DFT results

## monoclinic Pt3Te2Se4 (space group C2/m)
PBE+D3(BJ) results
atomic volume: 21.4 Å³/atom

## AlGa2B3N6 (space group Cm)
PET-MAD-S 1.6 (machine-learned potential) results
atomic volume: 8.4 Å³/atom

## rhombohedral Cs6OCl4 (space group R-3c)
r2SCAN results
atomic volume: 39.1 Å³/atom
experiment: volume 38.18 Å³/atom (diffraction)

## trigonal WMoN2 (space group P3m1)
PBE results
atomic volume: 11.9 Å³/atom

## rhombohedral NiAgAl2 (space group R3m)
EAM (force field) results
remark: doubtful: it relaxed to a cell whose proportions differ from the given one's by over 8%
atomic volume: 15.5 Å³/atom

## triclinic Ga3InP3As (space group P1)
GFN1-xTB (tight binding) results
atomic volume: 23.3 Å³/atom

## monoclinic ZrTi2GeO8 (space group Pm)
PBEsol results
atomic volume: 17.1 Å³/atom

## cubic La3GaBr3 (space group Pm-3m)
r2SCAN results
atomic volume: 33.0 Å³/atom
experiment: volume 32.03 Å³/atom (diffraction)

## Sn2Ge2S3Te (space group Pm)
LDA results
atomic volume: 23.3 Å³/atom

## orthorhombic CsO (space group Immm)
PBEsol results
atomic volume: 25.4 Å³/atom
experiment: volume 26.11 Å³/atom (diffraction)

## rhombohedral CdZnO2 (space group R3m)
r²SCAN+D3(BJ)-ATM results
atomic volume: 13.8 Å³/atom

## Al3GaO6 (space group R-3)
PBE results
atomic volume: 9.6 Å³/atom

## orthorhombic HfTiN2 (space group Pmmn)
rev-vdW-DF2 results
atomic volume: 10.6 Å³/atom

## C14 ZrOs2
r2SCAN results
atomic volume: 16.7 Å³/atom
experiment: volume 16.57 Å³/atom (diffraction)

## hexagonal HfNi2Sb (space group P63/mmc)
PBE results
atomic volume: 15.9 Å³/atom

## monoclinic Mg3ZnCd2Te6 (space group Cm)
PBEsol results
atomic volume: 32.7 Å³/atom

## triclinic HfGeSi4N8 (space group P1)
PBEsol results
atomic volume: 10.6 Å³/atom

## rhombohedral GaAlO3 (space group R3c)
PBE results
atomic volume: 9.4 Å³/atom

## α-quartz SiO2
rigid-ion Morse (force field) results
atomic volume: 12.7 Å³/atom
experiment: volume 12.56 Å³/atom (298 K, diffraction)

## zinc-blende SiGe (space group F-43m)
LDA results
atomic volume: 20.6 Å³/atom

## orthorhombic BaSrTiSnO6 (space group Pmmm)
SevenNet-0+D3(BJ) (machine-learned potential) results
atomic volume: 13.2 Å³/atom

## α-Fe
r2SCAN results
atomic volume: 11.7 Å³/atom
experiment: volume 11.84 Å³/atom (diffraction)

## W6Mo (space group P-1)
PBE results
atomic volume: 16.1 Å³/atom

## tetragonal AgAuSn (space group I4mm)
PET-OMat-S (machine-learned potential) results
atomic volume: 20.6 Å³/atom